Simulation summary

β-NiS
functional: DFT (LDA)
volume: 12.8 Å³ per atom
lab value: volume = 13.96 Å³/atom (diffraction)

rutile-type RuO2
functional: r2SCANh
volume: 10.5 Å³ per atom
lab value: volume = 10.46 Å³/atom (diffraction)

Magnéli phase Ti4O7
functional: vdW-DF3-opt2
volume: 10.5 Å³ per atom
lab value: volume = 10.56 Å³/atom (diffraction)

half-Heusler TiNiSb
functional: PBE+U
volume: 17.6 Å³ per atom
lab value: volume = 16.87 Å³/atom (diffraction)

Pd
functional: r2SCAN+rVV10
volume: 14.8 Å³ per atom
lab value: volume = 14.75 Å³/atom (diffraction)

body-centered cubic Rb
functional: DFT (r2SCAN)
volume: 94.9 Å³ per atom
lab value: volume = 88.23 Å³/atom (77 K, diffraction)

ZnCr2Se4 in Fd-3m
functional: r2SCAN+rVV10
volume: 20.6 Å³ per atom

Li2B4O7 in I41cd
functional: r2SCAN+D4
volume: 8.8 Å³ per atom
lab value: volume = 8.89 Å³/atom (diffraction)